crystal	space group	system	measured	method	remark	result
SnCuNi2	No. 139	-2% equibiaxial strain in (001)	unstrained SnCuNi2 (Fm-3m): volume 13.05 Å³/atom (diffraction)	r2SCAN	-	atomic volume 12.8 Å³ per atom
TaTiSb	No. 139	shear strain of +5.4% between the [001] and [110] directions	-	HSE03	-	theoretical energy gap 0.00 eV
Cu2HgSnSe3Te	Cm	-	-	PBEsol+D3(BJ)	-	DOS within ~0.4 eV of EF 0.165 states/eV per atom
Nb2Ta2CN3	No. 38	-	-	PBEsol	-	elastic Debye temperature θD 647.2 K
Co3TaTi4	No. 123	uniaxial [110] strain of -0.8%	-	r2SCAN	-	theoretical energy gap 0.00 eV
Mg8Cu2AlZn	P422	+1% uniaxial strain along [001]	-	MS-PBEl	-	atomic volume 19.5 Å³ per atom
RhPtMo2	No. 25	-	-	LDA	-	atomic volume 14.4 Å³ per atom
Cs2SrGe2Se2S2	C2/m	-	-	PBEsol	without LO-TO splitting	top zone-centre optical mode 314 1/cm
baddeleyite-type NbNO	No. 14	+1.5% equibiaxial strain in (010)	-	r2SCAN+D3(BJ)	-	strain energy Es 6.885 meV atom⁻¹; average of the two in-plane principal stresses (tension taken as positive) 6.807 GPa
PdTiGe	No. 216	-	-	r2SCAN	-	heat of formation -0.68 eV atom⁻¹
Bi2SrS6	No. 162	+2% strain along [1-100], no Poisson relaxation	-	r2SCAN+SOC	-	strain energy Es 2.439 meV atom⁻¹; axial stress under uniaxial loading (tensile positive) 1.343 GPa
HgCd5Se4Te2	No. 156	-	-	PBEsol	-	K0 47 GPa
Ni4Y2Ge2SbAs	No. 38	-	-	PBEsol	-	average distance from Sb to its 5 nearest neighbors 2.524 angstrom
GaIn2YN4	No. 156	-	-	PBEsol	without LO-TO splitting	top zone-centre optical mode 645 1/cm
Pb5SrSe6	No. 12	1.5 GPa	-	rSCAN	-	theoretical minimum direct band gap 1.147 eV
La10PN	No. 10	-	-	r2SCAN	without LO-TO splitting	top zone-centre optical mode 322 1/cm